First-principles data

β-InSe, lead-for-indium substitution, 25% Pb-doped
functional: PBE+D3
theoretical maximum gap around the Fermi energy: 0.332 eV
theoretical energy gap between occupied and unoccupied states: 0.000 eV
experiment: InSe (P63/mmc): band gap = 1.34 eV (as the energy of the lowest free exciton, at 17 K, by optical absorption, on a single crystal)

KLi4NbO5 [P-1]
functional: vdW-DF2
remark: doubtful: it includes the strain energy of another functional's geometry
enthalpy of formation: -2.57 eV atom⁻¹

Sr<sub>2</sub>FePtO<sub>6</sub> [#123]
functional: PBE+U
density of states N(E) averaged over approximately E<sub>F</sub> ± 0.4 eV: 0.435 states/eV per atom
electron spin polarization in an energy window around E<sub>F</sub>: -11.67 %
maximum local spin moment: 3.956 Bohr magnetons

HfZrGe<sub>2</sub>O<sub>8</sub> [#5], neutral hafnium-on-germanium antisite defect (site 2 of 2), 24-atom supercell, referenced to the pure elements
functional: PBE
remark: doubtful: it relaxed to a cell whose proportions differ from the given one's by over 8%
defect formation enthalpy ΔH<sub>f</sub>: -5.10 eV

In<sub>2</sub>ScGaAl<sub>4</sub>N<sub>8</sub> [#8]
functional: mBJ
electron effective mass: 0.30 m_e

Na<sub>2</sub>Sr<sub>2</sub>CS [#174], bromine-for-sulfur substitution (site 2 of 3), 1 out of 6
functional: PBEsol
a-axis lattice constant: 7.210 angstrom
unit cell dimension c: 8.764 angstrom
⟨d⟩ from the doped site to its 9 NNs: 3.186 angstrom
change in cell volume per atom: 1.921 %

Ga<sub>2</sub>SeS, sheet
functional: LDA
a-axis lattice constant: 3.632 angstrom
average nearest-neighbor distance: 2.382 angstrom
distance between the outermost atomic planes: 4.680 angstrom
average bond length from Se to its 3 closest atoms: 2.422 angstrom

Cs<sub>2</sub>SnI<sub>6</sub> double perovskite (1 1 1) surface, t<sub>film</sub> = 20.9 Å
functional: PBE0@PBE
theoretical band-gap energy: 1.83 eV

SnS2 [I41/amd], Br substituting for S, 1 in 16
functional: PET-OMAD-S (machine-learned potential)
substitution energy: -0.47 eV

ZrSSe, sheet
functional: HSE03
theoretical band-gap energy: 1.17 eV

WMoSi<sub>4</sub> [#59], neutral boron interstitial defect, 24-atom supercell, referenced to the pure elements
functional: PBE
defect formation enthalpy ΔH<sub>f</sub>: 3.00 eV

TaNbO<sub>5</sub> (0 1 0) surface [#11], t<sub>film</sub> = 9.6 Å
functional: PBE
EA: 4.07 eV

InGaS<sub>3</sub> [#155], neutral lithium interstitial defect, 30-atom host supercell
functional: AM05
remark: doubtful: the k-points may have missed a band edge, or a crossing of bands
theoretical maximum gap around the Fermi energy: 0.562 eV
theoretical energy gap between occupied and unoccupied states: 0.000 eV
experiment: undoped InGaS3 (P61): band gap = 2.73 eV (imaging spectroscopic ellipsometry)

Cd<sub>3</sub>Zn<sub>2</sub>Te<sub>5</sub> [#44]
functional: r2SCAN
cell volume per atom: 32.4 Å³/atom

WMoTe<sub>4</sub> [#59]
functional: optB88-vdW
electron effective mass: 0.65 m_e

hexagonal BaVS<sub>3</sub>
functional: r2SCAN
density of states N(E) averaged over approximately E<sub>F</sub> ± 0.4 eV: 0.477 states/eV per atom
electron spin polarization in an energy window around E<sub>F</sub>: 85.99 %
maximum local spin moment: 1.252 Bohr magnetons

In<sub>4</sub>SeS<sub>3</sub> [#6], bromine-for-selenium substitution, 1 out of 4
functional: PBEsol
remark: doubtful: it relaxed to a cell whose proportions differ from the given one's by over 8%
substitution energy: 0.05 eV

Ti<sub>3</sub>CN<sub>2</sub> (10-10) surface [#164], t<sub>film</sub> = 5.2 Å
functional: PBE
vacuum work function: 3.81 eV

In<sub>2</sub>AlAs<sub>3</sub> [#156], silicon-for-arsenic substitution (site 5 of 6), 1 out of 24
functional: r2SCAN+rVV10
remark: doubtful: it includes the strain energy of another functional's geometry
substitution energy: 1.66 eV

Sc<sub>4</sub>AlN<sub>5</sub> [#12]
functional: optB86b-vdW
remark: doubtful: it includes the strain energy of another functional's geometry
enthalpy of formation: -1.95 eV atom⁻¹

Fe4Co [I4/mmm], (001) surface, 7.1 Å film
functional: r2SCAN+rVV10
vacuum work function: 3.84 eV

InGaAs2 [P3m1], neutral In vacancy (site 1 of 3), 48-atom cell
functional: r2SCAN
average outward relaxation of the first-neighbor shell around the defect: -0.254 angstrom
largest displacement magnitude among host-lattice atoms: 0.352 angstrom

PtNiSi<sub>2</sub> (0 1 0) surface [#31], t<sub>film</sub> = 10.8 Å
functional: LDA
remark: doubtful: it includes the strain energy of another functional's geometry
E<sub>surf</sub>: 2.29 J m⁻²

CaHF [#216]
functional: PBE
cell volume per atom: 13.7 Å³/atom

alpha-cristobalite SiO<sub>2</sub> (0 0 1) surface, t<sub>film</sub> = 7.0 Å
functional: HSE06
theoretical min. direct gap: 5.260 eV
experiment: bulk SiO2 (P42/mnm): optical gap = 8.75 eV (single crystal, 290 K, optical absorption threshold)

AgCuF<sub>4</sub> (0 0 1) surface [#14], t<sub>film</sub> = 8.0 Å
functional: PBE
vacuum work function: 6.48 eV

Sc<sub>2</sub>AlN<sub>3</sub> [#71]
functional: PBEsol
cell volume per atom: 10.3 Å³/atom

Fe<sub>3</sub>Co<sub>2</sub>Ni (1 1 0) surface [#123], t<sub>film</sub> = 4.1 Å
functional: PBE
theoretical band-gap energy: 0.00 eV

In<sub>2</sub>Al<sub>5</sub>GaO<sub>12</sub> [#1]
functional: PBE
energy of mixing ΔE<sub>mix</sub> (reference states: InGa<sub>3</sub>O<sub>6</sub> and InAl<sub>3</sub>O<sub>6</sub>, both in space group Cm): -1.558 meV/atom

KCu<sub>4</sub>As<sub>2</sub> [#166], silicon-for-arsenic substitution, 1 out of 8
functional: PET-OMAD-S (machine-learned potential)
substitution energy: 0.50 eV

W<sub>3</sub>VS<sub>8</sub> [#25]
functional: GFN1-xTB (tight binding)
remark: doubtful: it relaxed to a cell whose proportions differ from the given one's by over 8%
cell volume per atom: 16.5 Å³/atom

MoTe<sub>2</sub> [#11], antimony-for-tellurium substitution (site 3 of 4), 1 out of 16
functional: PBE+D3(BJ)
substitution energy: 0.63 eV